Al3Ge2In3Ni (#189)
functional: MACE-MPA-0 (machine-learned potential)
frequency of the lowest Γ-point optical mode (negative values denote imaginary frequencies): 60.82 1/cm

AsSb2Te (#12), shear strain of +3% between the [010] and [100] directions
functional: HISS
density of states within about 0.4 eV of the Fermi energy: 0.477 states/eV per atom
strain-induced change in total energy: 2.013 meV/atom
σ_shear: 0.666 GPa

CoSiTi (#62), at 8 gigapascals
functional: r2SCAN
lattice parameter along the a axis: 6.012 Å
b-axis length: 3.645 Å
c lattice constant: 6.751 Å
density ρ: 6.056 g/cm3
average distance from each atom to its closest neighbor: 2.350 Å
shortest Si nearest-neighbour distance: 2.241 Å
experimental value: CoSiTi (Pnma): a = 6.1 Å (powder, Guinier X-ray diffraction, on the paper's own axes)

GeMg8O16Si3 (#6)
functional: mTASK
strong-absorption onset (α = 10 μm⁻¹): 7.689 eV
reflectance at 589 nm: 4.395 %
n(589 nm): 1.530
k at 589 nm: 0.000
n(193 nm): 1.649
k at 193 nm: 0.000

Al3BGaN5 (#160)
functional: HSE06
computed energy band gap: 3.77 eV

Ag2CdGeSSe3 (P1)
functional: PET-OMAD-S (machine-learned potential)
Voigt–Reuss–Hill shear modulus: 15.38 GPa
VRH Young's modulus: 42.24 GPa
largest normal-mode wavenumber at the simulation cell's Brillouin-zone center: 342.3 1/cm
ΔE relative to the Cm configuration: 0.793 meV/atom
Voigt-Reuss-Hill Poisson ratio ν_VRH: 0.373
longitudinal wave velocity of the polycrystalline aggregate: 3.678 km/s

C3S2Ti6 (#12), +2% equibiaxial strain in (100)
functional: PBEsol
density of states within about 0.4 eV of the Fermi energy: 0.514 states/eV per atom
strain-induced change in total energy: 8.818 meV/atom
⟨σ∥⟩ (tension positive): 5.397 GPa

Sc3Zn5 (#65)
functional: PBEsol
density ρ: 5.659 g/cm3
average distance from each atom to its closest neighbor: 2.748 Å
lattice parameter along the a axis: 6.642 Å
b-axis length: 9.148 Å
c lattice constant: 4.460 Å
mean first-shell distance at the Zn site: 2.932 Å

Cu3PSSe3 (#8)
functional: HSE06
volume: 19.9 Å3/atom

tetradymite (Bi2STe2) (#166), shear strain of +2.25% between the [1-100] and [0001] directions
functional: PBEsol+D3(BJ)
strain-induced change in total energy: 1.905 meV/atom
σ_shear: 0.867 GPa

AsH4K (#5)
functional: DD-r2SCANH
computed lowest direct bandgap: 4.258 eV

ClF6K (#166), ε_biax = +1.6% in the (11-20) plane, all other strains zero
functional: PBEsol
remark: doubtful
effective mass of electrons: 1.94 m₀

AgHfTi (#129)
functional: MACE-MPA-0 (machine-learned potential)
remark: without LO-TO splitting
highest optical phonon frequency at Γ: 232 1/cm

AsCsCu (#12), ε_biax = -1.5% in the (100) plane, all other strains zero
functional: LDA
computed energy band gap: 0.00 eV

lithium ruthenate (#71)
functional: MACE-MPA-0 (machine-learned potential)
volume: 9.1 Å3/atom

C16H11ClO (#1), -1% equibiaxial strain in (001)
functional: CAM-B3LYP
computed energy band gap: 5.77 eV

AsIn2P (#166)
functional: r2SCAN
bulk modulus: 56 GPa

CuF6Ge (#163)
functional: SevenNet-0 (machine-learned potential)
formation enthalpy: -2.01 eV per atom

Cd5PRu6 (#71), at 5 gigapascals
functional: HSE06
density of states within about 0.4 eV of the Fermi energy: 0.494 states/eV per atom
spin polarization near EF: -28.20 %
largest local magnetic moment (spin contribution): 1.509 μB

La3O14Ta2Y3 (#5)
functional: r2SCAN
remark: doubtful
effective mass of electrons: 1.21 m₀

tantalum diselenide (#166), +2.4% strain along the [1-100] axis, no transverse cell relaxation
functional: vdW-DF2
density of states within about 0.2 eV of the Fermi energy: 0.763 states/eV per atom
average Fermi velocity: 3.622 10⁵ m/s
strain-induced change in total energy: 4.307 meV/atom
uniaxial normal stress (compression negative): 2.142 GPa

As4Tb3Zr (#65)
functional: PBEsol
density of states within about 0.2 eV of the Fermi energy: 3.000 states/eV per atom
spin polarization near EF: -93.63 %
largest local magnetic moment (spin contribution): 5.879 μB

InAlS2 (Cm)
functional: SCAN
effective mass of electrons: 0.27 m₀

V11Mn (Immm)
functional: r2SCAN
lattice parameter along the a axis: 4.174 Å
b-axis length: 5.930 Å
c lattice constant: 12.56 Å
density ρ: 6.574 g/cm3
average distance from each atom to its closest neighbor: 2.530 Å